## In6AlSb7 [R3m, no. 160], -1% axial strain in the [0001] direction
r2SCAN meta-GGA results
lattice constant a: 4.611 Å
lattice constant c: 78.01 Å
density: 5.440 g/cm³
mean distance to the nearest neighbour: 2.795 Å
shortest distance from In to its first shell of neighbours: 2.819 Å
longest distance from In to its first shell of neighbours: 2.835 Å

## MnFeCo3Ni2Pd [C2/c]
r2SCAN meta-GGA results
net magnetic moment: 1.74 μB per atom

## H2MnO2 [C2/m], -3% biaxial strain in the (001) plane
rev-vdW-DF2 results
net magnetic moment: 0.00 μB per atom

## Au2Cu2O3 [I4_1/amd, no. 141]
GGA-PBEsol results
remark: doubtful
formation energy: -0.30 eV per atom

## O1-NiO2 [P-3m1, no. 164], +1.6% [1-100] uniaxial strain, lateral dimensions fixed
MGGAC results
remark: doubtful
mean electron effective mass: 0.93 electron masses

## Fe2Se3O12 [P2_1/c, no. 14]
GGA-PBEsol results
remark: not the ground state; without LO-TO splitting
highest zone-center phonon frequency: 916 cm⁻¹

## BaAg2TlSe4 [I-42m, no. 121]
MS0 results
formation energy: -0.68 eV per atom

## ordered Mg0.5Cd0.25Zn0.25S [P3m1, no. 156], (0001) plane strained biaxially by +2.4%
DFT-LDA results
mean electron effective mass: 0.19 electron masses

## AuTePSe [R3m, no. 160]
PBEsol+D3(BJ) results
remark: doubtful: it includes the strain energy of another functional's geometry
formation energy: 0.25 eV per atom

## AlB4N5 [I-4], +3% uniaxial strain along [001]
PET-MAD-S 1.6 (machine-learned potential) results
energy relative to the unstrained cell: 10.09 meV/atom
uniaxial stress, positive in tension: 16.12 GPa

## BaAgCl6 [R-3m, no. 166]
LAK results
density of states within about 0.2 eV of the Fermi level: 0.327 states/eV per atom

## Mg3Pt4Al [I4/mmm, no. 139]
GGA-PBEsol results
density of states within about 0.2 eV of the Fermi level: 0.199 states/eV per atom

## CaWO4 [I4_1/a, no. 88]
AM05 results
mean electron effective mass: 3.21 electron masses

## PbMoF6 [P312], +1.5% uniaxial strain along [0001]
DFT-LDA results
net magnetic moment: 0.25 μB per atom

## keatite (SiO2) [P43212], -0.75% uniaxial strain along [001]
GGA-PBEsol results
mean transverse strain: 0.133 %

## H6InGaN2F6 [Cm], +2% biaxial strain in the (001) plane
mBJ results
mean electron effective mass: 0.71 electron masses

## TaNb2Cr4Mo [Pmmm, no. 47]
r2SCAN meta-GGA results
formation energy: 0.27 eV per atom

## ordered In0.1Ga0.1Al0.8As0.4P0.6 [Pm, no. 6]
HSE06 hybrid DFT results
calculated band gap: 2.06 eV

## TiAgB [P-3m1, no. 164]
HSE06 hybrid DFT results
remark: doubtful: it includes the strain energy of another functional's geometry
formation energy: -0.53 eV per atom

## fcc Fe [Fm-3m, no. 225], -0.5% axial strain in the [110] direction
AM05 results
volume: 11.4 Å³ per atom
expt.: unstrained Fe (Fm-3m): volume = 11.89 Å³/atom (diffraction)

## Co8Fe4AlSi3 [Pm-3m, no. 221]
PBEsol+DMFT results
largest lasting moment of a d shell in the paramagnet: 2.541 μB
largest instantaneous moment of a d shell: 2.746 μB

## MoVPt2Se8 [P2, no. 3]
rev-vdW-DF2 results
net magnetic moment: 0.05 μB per atom

## La4BiAs2Te [P2/m, no. 10]
r2SCAN meta-GGA results
lattice constant a: 7.770 Å
lattice constant b: 4.489 Å
lattice constant c: 7.877 Å
density: 6.668 g/cm³
mean distance to the nearest neighbour: 3.139 Å

## ordered V3Ge0.5Sn0.5 [Pm-3, no. 200], at p = 6 GPa
GGA-PBEsol results
reflectance at 589 nm: 55.89 %
refractive index at 589 nm: 3.129
extinction coefficient at 589 nm: 3.365
refractive index at 193 nm: 1.752
extinction coefficient at 193 nm: 2.033